Computed values

Crystal & Space group & Case & Functional & Remark & Result & measured \\
\hline
perovskite F3KNi & - & - & HSE & - & highest spin magnetic moment among all atomic sites 1.760 μB & ordered moment = 2.2 μB (cubic, for Ni, 4.2 K) \\
triclinic C10H6Cl2CuI4N2 & #2 & - & vdW-DF2 & - & highest spin magnetic moment among all atomic sites 0.489 μB & - \\
HgCoC4N4Se4 & I-4 & +0.8% biaxial strain in the (001) plane & LDA & - & highest spin magnetic moment among all atomic sites 2.375 μB & - \\
orthorhombic Ca2MnO3 & #71 & - & r²SCAN & - & highest spin magnetic moment among all atomic sites 4.494 μB & - \\
RbNdS2 & R-3m & - & HSE & doubtful: the run may have ended in a false, metastable or unconverged electronic or spin state & highest spin magnetic moment among all atomic sites 2.836 μB & - \\
alpha-BiFeO3 & - & biaxially strained by -2% in the (11-20) plane & mTASK & - & highest spin magnetic moment among all atomic sites 4.188 μB & BiFeO3 (R3c): ordered moment = 3.9 μB (for Fe, give or take 0.2, including the spin that spreads onto neighbouring oxygen, at 5 K, by inelastic neutron scattering, on a single crystal) \\
monoclinic CrH6Na3 & #12 & biaxially strained by -1.5% in the (001) plane & PBEsol+SOC & - & highest spin magnetic moment among all atomic sites 2.835 μB; maximum on-site orbital magnetic moment (absolute value) 0.015 μB & - \\
tetragonal C4H12Cl2CoN20 & #104 & - & r²SCAN & - & highest spin magnetic moment among all atomic sites 0.905 μB & - \\